{"formula": "Mg30HgZnSe31", "sg": "Cm", "xc": "r²SCAN+rVV10", "volume per atom [Å³ per atom]": 20.5}
{"formula": "γ-NaV2O5", "xc": "r2SCAN meta-GGA", "volume per atom [Å³ per atom]": 13.1, "expt.": "NaV2O5 (Pmmn): volume 12.12 Å³/atom (diffraction)"}
{"formula": "Sc6Ta3C8Br", "sg": "P6_3/mmc, no. 194", "xc": "r2SCAN meta-GGA", "volume per atom [Å³ per atom]": 12.9}
{"formula": "MgRhGa2", "sg": "Cmcm", "xc": "r2SCAN meta-GGA", "volume per atom [Å³ per atom]": 15.8}
{"formula": "BaSr4O5", "sg": "R-3m", "xc": "r²SCAN+rVV10", "volume per atom [Å³ per atom]": 17.6}
{"formula": "calcium metaborate", "sg": "P2_1, no. 4", "xc": "HSE06 hybrid DFT", "volume per atom [Å³ per atom]": 9.0, "expt.": "CaB2O4 (Pccn): volume 10.35 Å³/atom (diffraction)"}
{"formula": "Ti16Ru15Ag", "sg": "Fm-3m, no. 225", "xc": "r2SCAN meta-GGA", "volume per atom [Å³ per atom]": 14.6}
{"formula": "Y7Ir6", "sg": "I4/mmm, no. 139", "case": "no spin", "xc": "r2SCAN meta-GGA", "volume per atom [Å³ per atom]": 21.3}
{"formula": "Ta8Ni32Zn8C", "sg": "R3m", "case": "no spin", "xc": "r2SCAN meta-GGA", "volume per atom [Å³ per atom]": 11.9}
{"formula": "Ba2Pd", "sg": "P-3m1, no. 164", "xc": "r2SCAN meta-GGA", "volume per atom [Å³ per atom]": 46.7}
{"formula": "Ba2Gd5Te7", "sg": "I4/mmm, no. 139", "xc": "r2SCAN meta-GGA", "volume per atom [Å³ per atom]": 33.8}
{"formula": "Sr15LuCu31PdO32", "sg": "Pm", "xc": "B3LYP", "volume per atom [Å³ per atom]": 16.0}
{"formula": "PdSb32O47", "sg": "P1, no. 1", "xc": "r²SCANh", "volume per atom [Å³ per atom]": 17.3}
{"formula": "CuInHfS4", "sg": "P4_122, no. 91", "xc": "r²SCAN+rVV10", "volume per atom [Å³ per atom]": 20.3}
{"formula": "CaYSbTe", "sg": "P4/mmm, no. 123", "xc": "r2SCAN meta-GGA", "volume per atom [Å³ per atom]": 31.0}
{"formula": "Ga2Ti4N3", "sg": "P-3m1", "xc": "r2SCAN meta-GGA", "volume per atom [Å³ per atom]": 11.9}
{"formula": "TeSe2", "sg": "P-3m1, no. 164", "xc": "rev-vdW-DF2", "volume per atom [Å³ per atom]": 27.0}
{"formula": "Ti2TaMnCo4", "sg": "P4/mmm, no. 123", "xc": "r2SCAN meta-GGA", "volume per atom [Å³ per atom]": 13.3}
{"formula": "ReCoNi2", "sg": "Cmcm, no. 63", "xc": "r2SCAN meta-GGA", "volume per atom [Å³ per atom]": 11.4}
{"formula": "copper chromate", "sg": "P2_1/c, no. 14", "xc": "r²SCAN+rVV10", "volume per atom [Å³ per atom]": 11.8}
{"formula": "MnNb3O4", "sg": "Pm-3n, no. 223", "xc": "r2SCAN meta-GGA", "volume per atom [Å³ per atom]": 12.2}
{"formula": "NbMoN3", "sg": "Cmcm, no. 63", "xc": "r2SCAN meta-GGA", "volume per atom [Å³ per atom]": 11.3}
{"formula": "SrSc7In7TiF48", "sg": "P1, no. 1", "xc": "r²SCAN0", "volume per atom [Å³ per atom]": 15.8}
{"formula": "ordered RbIn0.5Ga0.5F3", "sg": "Fm-3m, no. 225", "xc": "r2SCAN meta-GGA", "volume per atom [Å³ per atom]": 17.9}